Computed values

LaPtGe (space group #109)
functional: PBE
lattice parameter along the a axis: 4.303 Å
unit cell dimension c: 15.12 Å
mass per unit volume: 9.646 g/cm^3
average nearest-neighbour interatomic distance: 2.757 Å
shortest interatomic distance d_min: 2.498 Å
expt.: a = 4.265 Å (tetragonal, non-centrosymmetric ordered alpha-ThSi2 type, 300 K, synchrotron powder XRD)

LiTlGe (space group #186)
functional: PBEsol
remark: without LO-TO splitting
highest-frequency Γ mode without LO–TO splitting: 213 cm⁻¹

AgAlCl4 (space group #12), sheet, 1 layer
functional: PBE+D3
ionization energy: 6.38 eV

SbBN2 (space group #160)
functional: PBEsol
N(E) within ~0.2 eV of EF: 0.232 states/eV per atom
avg. Fermi velocity vF: 4.969 10⁵ m/s

Sn2SiGeO8 (space group #1)
functional: PBEsol
E_f: -1.85 eV per atom

CsGaS2-mC16(001) slab, 11.1 Å film
functional: PBE+D3(BJ)
ionization energy: 5.20 eV

Na3HF2(100) slab (space group #12), 10.0 Å film
functional: PBE
z_max − z_min of the slab's atomic positions: 8.367 Å
shortest interatomic distance d_min: 2.246 Å

CdCl2 (space group #166), sheet, 4 layers
functional: r²SCAN
electron affinity: 4.02 eV

NiCu (space group P-6m2), (11-20) surface, 8.6 Å film
functional: PBE
remark: doubtful
magnetization M: 0.16 μ_B/atom

Hf2GeSiO8 (space group #82)
functional: PBE
calculated bandgap energy: 4.29 eV

In2SbBi (space group #160), Vac(Bi)⁰, under +0.8% of biaxial strain in the (0001) plane ({111} on the underlying cubic axes), 28-atom cell, from the pure elements
functional: PBEsol
energy of formation: 1.83 eV

MoSeTe, sheet
functional: HSE06
remark: doubtful
ionization energy: 5.11 eV

InGa2Al2As5 (space group #8), Vac(As)⁰ (next to 1 Al and 3 In), 30-atom cell
functional: PBEsol
calculated largest Eg near the Fermi energy: 0.341 eV
calculated highest occupied to lowest unoccupied eigenvalue gap: 0.000 eV

Ti3MoAl8 (space group #44), Vac(Al)⁰ (site 1 of 8), 24-atom cell, from the pure elements
functional: vdW-DF-cx
remark: doubtful: it includes the strain energy of another functional's geometry
energy of formation: 1.97 eV

Ni2PAs(010) slab (space group #12), 8.7 Å film
functional: PET-OMat-S (machine-learned potential)
surface energy γ: 0.96 J m⁻²

Li2ClF(110) slab (space group #123), 21.2 Å film
functional: r²SCAN
electron affinity: 0.76 eV